Computed values

crystal; space group; system; theory; remark; result; experiment
Y6GaTe5; C2/m; -; r2SCAN+SOC; -; electronic DOS in a window of about ±0.4 eV centered on the Fermi energy 0.419 states/eV per atom; -
chromium boride (CrB₄); Immm; -; r2SCAN meta-GGA; -; bulk modulus 287 GPa; CrB4 (Pnnm): bulk modulus = 232 GPa
gamma-WO₃; -; lead incorporated on the tungsten sublattice (site 2 of 2), 1 in 8; r2SCANh; doubtful: a hybrid seldom loses a moment, so this one has probably kept a false state from its start; "computed largest E_g near the Fermi energy 2.156 eV; computed energy of the lowest unoccupied state relative to the highest occupied state 0.000 eV; total magnetization of the cell 0.000 μB; largest single-site spin moment (m_max) 0.004 μB"; undoped WO3 (P21/c): band gap = 2.7 eV
Ge5 S2 Se1 Te2; P1; neutral vacant germanium site (site 4 of 5), 50-atom cell; DFT (PBEsol); doubtful: the result may have an error that comes from the set-up or the analysis; average nearest-neighbor outward relaxation at the defect site 0.392 angstrom; -
hafnium vanadium carbide (Hf₃VC₄); Pm3̄m; neutral vacant hafnium site, 32-atom cell; BEEF-vdW; -; electronic DOS in a window of about ±0.4 eV centered on the Fermi energy 0.228 states/eV per atom; -
Hf2Ni4ZnGa; P-3m1; (10-10) surface, 10.5 Å film; r2SCAN+rVV10; -; specific surface energy 2.84 J/m²; -
Pb3 S3 Sn2 Te2; Cm; neutral vacant sulfur site (site 2 of 3), 30-atom cell; r2SCAN meta-GGA; -; "average nearest-neighbor outward relaxation at the defect site -0.111 angstrom; largest host-atom relaxation distance 0.592 angstrom"; -
intermetallic SrMg₂Rh; Cmcm; -; HSE06 hybrid DFT; -; computed VBM–CBM gap 0.00 eV; -
(010)-oriented Pb2 Se1 Te1 surface; C2/m; 17.8 Å film; HISS; -; VBM depth below vacuum 5.17 eV; -
intermetallic Sc₂Cu₂Zn₃; C2/m; -; HSE06 hybrid DFT; doubtful: it includes the strain energy of another functional's geometry; formation energy from the elements -0.29 eV/atom; -
(001)-oriented As1 Pd2 Te1 surface; P2₁/c; 8.6 Å film; HSE12s; -; vacuum work function 4.94 eV; -
intermetallic Ir₂CoAl; -; thin (112̄0)-oriented layer, about 8 Å thick, with Ag for the outermost Al; DFT-LDA; -; magnetization M 0.32 Bohr magnetons per atom; -
pyrochlore Ca₂Sb₂O₇; -; -; r2SCAN meta-GGA; doubtful; "computed largest E_g near the Fermi energy 0.567 eV; computed energy of the lowest unoccupied state relative to the highest occupied state 0.567 eV"; Ca2Sb2O7 (Imma): band gap = 4.02 eV
Ba2 Se3 Sr2 Te1; I4/mmm; -; PET-OMAD-S (machine-learned potential); -; bulk modulus 39 GPa; -
(100)-oriented As5 B4 Ga1 surface; Imm2; 6.9 Å film; PBEsol+D3(BJ); -; VBM depth below vacuum 5.33 eV; -
potassium thallium copper chloride (KTlCu₂Cl₄); I222; -; PET-OMat-S (machine-learned potential); -; "shear modulus (VRH average) 3.60 GPa; isotropic Young's modulus in the Voigt–Reuss–Hill (VRH) scheme 9.72 GPa; Poisson's ratio (Voigt–Reuss–Hill average) 0.350; longitudinal sound speed in the polycrystalline material 2.050 km s⁻¹; polycrystalline transverse sound velocity 0.986 km s⁻¹; Debye characteristic temperature from elastic data 107.8 K"; -